hexagonal Mg4Zn3 (P6_3/m, No. 176)
functional: r2SCAN
unscreened plasma energy of free electrons: 5.90 eV
lowest plasmon: 11.69 eV
plasmonic quality −ε1/ε2 at 633 nm: 1.4
sunlight absorbed by an opaque piece: 17 %
daylight through a 10 nm film: 13 %
width of hyperbolic range: 0.00 eV

hexagonal NpBeP (P6_3/mmc, No. 194)
functional: r2SCAN
volume: 16.6 Å³ per atom

orthorhombic Fe5RhAl6 (Cmmm, No. 65)
functional: r2SCAN
magnetic moment: 0.00 μB per atom

mullite-type Bi2Al4O9
functional: r2SCAN
electron mass (along c): 0.46 m_e
electron mass (along a): 0.51 m_e
electron mass (along b): 1.2 m_e

trigonal FrCu3SeS (P3m1, No. 156)
functional: r²SCAN+rVV10
electrons per atom (filled shells, Cu 3d): 9.7
band centre from the valence band top (filled shells, Cu 3d): -2.11 eV
electrons per atom (filled shells, Se 4p): 4.9
band centre from the valence band top (filled shells, Se 4p): -3.08 eV
electrons per atom (filled shells, S 3p): 5.0
band centre from the valence band top (filled shells, S 3p): -3.51 eV

orthorhombic Rb2GdF5 (Pnma, No. 62)
functional: r2SCAN
nearest neighbours (Gd–F): 2.22 Å
nearest neighbours (Rb–F): 2.77 Å

tetragonal V2MnB2 (P4/mbm, No. 127)
functional: r2SCAN
formation energy: -0.69 eV per atom

tetragonal BiMg30VO32 (P4/mmm, No. 123)
functional: r²SCAN+U
mean Bader basin volume (Bi): 17.8 Å³
mean Bader basin volume (Mg): 4.6 Å³
mean Bader basin volume (V): 9.6 Å³
mean Bader basin volume (O): 14.3 Å³

tetragonal La2CuZn4Al3 (P-4m2, No. 115)
functional: r2SCAN
mean interband ε2 from 800 to 2500 nm: 31

orthorhombic Zr3PdO (Cmcm, No. 63)
functional: r2SCAN
interband ε2 (0.5 eV): 50
interband ε2 (0.75 eV): 30
interband ε2 (1 eV): 31
interband ε2 (1.25 eV): 31
interband ε2 (1.5 eV): 29
interband ε2 (2 eV): 25

orthorhombic ErNiB4 (Pbam, No. 55)
functional: r2SCAN
plasma frequency: 3.26 eV
rms Fermi velocity: 3.72 ×10⁵ m/s
resistivity times mean free path: 18.3 ×10⁻¹⁶ Ω m²
lowest plasma frequency: 2.25 eV
highest plasma frequency: 4.20 eV
resistivity times mean free path along best axis: 11.4 ×10⁻¹⁶ Ω m²

14H-SiC (P3m1)
functional: HSE06
calculated band gap: 2.69 eV
experiment: SiC (6-layer polytype, P63mc): band gap = 3.02 eV (optical)

HfRhIrGa (I-4m2)
functional: r2SCAN
plasma frequency: 5.25 eV
rms Fermi velocity: 8.84 ×10⁵ m/s
resistivity times mean free path: 15.9 ×10⁻¹⁶ Ω m²
lowest plasma frequency: 2.05 eV
highest plasma frequency: 8.61 eV
resistivity times mean free path along best axis: 5.93 ×10⁻¹⁶ Ω m²

orthorhombic Sr3MnN3 (Cmcm, No. 63)
functional: r²SCAN shifted to the HSE06 gap
calculated onset above band gap: 0.44 eV
onset of direct absorption at 10 per μm: 2.38 eV
direct absorption at 589 nm: 7.4 per μm
efficiency of an ideal solar cell 0.5 μm thick by direct absorption: 19.1 %

benjaminite Ag3Bi7S12
functional: r2SCAN
electron effective mass: 0.38 electron masses

monoclinic La6Sn2SbTe3 (C2/m, No. 12)
functional: r²SCAN+rVV10
field gradient Vzz (Sn): 1.45 ×10²¹ V/m²
field gradient's asymmetry (Sn): 0.03
field gradient Vzz (Sb): 2.29 ×10²¹ V/m²
field gradient's asymmetry (Sb): 0.66
quadrupole coupling size (Sb): 30.1 MHz
highest NQR line (Sb): 8.42 MHz

monoclinic MgTa2Co3Sb3 (Cc, No. 9)
functional: r2SCAN
nearest neighbours (Ta–Co): 2.46 Å
nearest neighbours (Co–Sb): 2.50 Å
nearest neighbours (Mg–Co): 2.64 Å

monoclinic GeIrS4 (C2/m, No. 12)
functional: r²SCAN+rVV10
electrons per atom (filled shells, Ge 4s): 1.3
band centre from the Fermi level (filled shells, Ge 4s): -8.86 eV
electrons per atom (filled shells, Ge 4p): 2.2
electrons per atom (filled shells, Ir 5d): 7.4
band centre from the Fermi level (filled shells, Ir 5d): -2.95 eV
electrons per atom (filled shells, S 3p): 4.4

Cr2CoRh9 (P4/mmm)
functional: r2SCAN
electrons per atom (filled shells, Cr 3d): 4.8
band centre from the Fermi level (filled shells, Cr 3d): -2.33 eV
electrons per atom (filled shells, Co 3d): 7.6
band centre from the Fermi level (filled shells, Co 3d): -2.93 eV
electrons per atom (filled shells, Rh 4d): 8.2
band centre from the Fermi level (filled shells, Rh 4d): -3.07 eV

orthorhombic Y4InCBi (Cmcm, No. 63)
functional: r2SCAN
plasma frequency: 1.13 eV
rms Fermi velocity: 3.48 ×10⁵ m/s
resistivity times mean free path: 143 ×10⁻¹⁶ Ω m²
lowest plasma frequency: 0.97 eV
highest plasma frequency: 1.38 eV
resistivity times mean free path along best axis: 111 ×10⁻¹⁶ Ω m²

tetragonal Au5ZnBi (P4/mmm, No. 123)
functional: r2SCAN
states at Fermi level with spin-orbit coupling: 0.27 per eV per atom

SrGe (Cmcm)
functional: r2SCAN
unscreened plasma energy of free electrons: 2.18 eV
least unscreened plasma energy over polarisations: 1.45 eV
lowest plasmon: 12.19 eV
sunlight absorbed by an opaque piece: 62 %
daylight through a 10 nm film: 33 %
width of hyperbolic range: 0.14 eV

trigonal ZnCoSnF6 (P312, No. 149)
functional: r²SCAN+U
magnetic moment: 0.00 μB per atom

trigonal HoInSnCl6 (P312, No. 149)
functional: r²SCAN+rVV10 shifted to the HSE06 gap
remark: 4f levels left out
onset of direct absorption at 1 per μm: 4.10 eV
calculated onset above band gap: 0.05 eV
onset of direct absorption at 10 per μm: 4.51 eV
direct absorption at 589 nm: 0.00 per μm
efficiency of an ideal solar cell 0.5 μm thick by direct absorption: 0.0 %